CoTe2 (cobalt ditelluride) in Pa-3, no. 205 by a Pourbaix diagram (r2SCAN, with tabulated energies of ions and oxides) -> max. dissolved or volatilized atom fraction (O and H not counted, pH 0, E = −0.2 to 0.2 V) 33 %, volume of O-bearing solid corrosion products normalised to the parent volume where the parent is least stable in the −0.2 to 0.2 V window at pH 0 0.00, highest energy above the Pourbaix hull at pH 0 for potentials from −0.2 to 0.2 V 0.32 eV per atom